First-principles data

According to PET-OMat-S (machine-learned potential), TiSn₃S₄Te₃Se (space group Cm) has a volume per atom of 28.9 Å³ per atom.
As measured, ZnAs (Pbca) has a volume of 19.49 Å³/atom (300 K, diffraction). At the BLYP+D3 level, CdSb-type zinc monoarsenide shows a volume per atom of 20.4 Å³ per atom.
At the GGA-PBEsol level, BaScAlB₂O₇ (space group R3) shows a volume per atom of 16.0 Å³ per atom.
At the MACE-MPA-0 (machine-learned potential) level, Lu₂PtCoSb₂ (space group R3m) shows a volume per atom of 21.6 Å³ per atom.
As measured, CdS (P63mc) has a volume of 25.12 Å³/atom (diffraction). According to GGA-PBE, hexagonal cadmium sulphide has a volume per atom of 26.1 Å³ per atom.
At the GGA-PBEsol level, ordered AlAs₀.₂₅P₀.₇₅ (space group P4̄3m) shows a volume per atom of 21.0 Å³ per atom.
At the GGA-PBE level, TiVO₄ (space group I4̄m2) shows a volume per atom of 11.4 Å³ per atom.
According to PET-MAD-S 1.6 (machine-learned potential), Li₂TaVO₆ (space group R3) has a volume per atom of 9.9 Å³ per atom.